First-principles data

formula & symmetry & system & method & remark & result & experimental value \\
\hline
AsCdNa & F-43m, No. 216 & - & MACE-MPA-0 (machine-learned potential) & - & modulus of rigidity (Hill average) 21.51 GPa; modulus of elasticity (Hill average) 55.26 GPa; elastic stiffness c11 72.33 GPa; elastic stiffness c12 27.96 GPa; elastic stiffness c44 21.07 GPa; Poisson's ratio ν_H in the Hill approximation 0.285 & - \\
KRbS & F-43m, No. 216 & - & DFT-r2SCAN & - & B_0 19 GPa & - \\
Ni4MnGe3 & Im-3m & - & DFT-PBEsol & not the ground state & ΔH_f -0.17 eV per atom & - \\
Nb2Pt3 & I4/mmm, No. 139 & - & DFT-r2SCAN & - & lowest zone-center optical phonon frequency (negative if imaginary) 44.27 1/cm & - \\
AcLuS3 & Cmcm, No. 63 & lattice fixed to that of AcLuSe3 & DFT-PBEsol & - & lowest zone-center optical phonon frequency (negative if imaginary) 44.47 1/cm & - \\
La2InSbTe6 & Cm & - & MACE-MPA-0+D3(BJ) (machine-learned potential) & without LO-TO splitting & highest Γ-point phonon frequency 161 1/cm & - \\
CrVO4-type InO4P & Cmcm, No. 63 & - & DD-RSH-CAM & - & calculated min. direct gap 7.171 eV & - \\
CaO4W & I4_1/a, No. 88 & - & MACE-MPA-0+D3(BJ) (machine-learned potential) & - & volume per atom 13.3 Å3/atom & volume 13.02 Å³/atom (298 K, diffraction) \\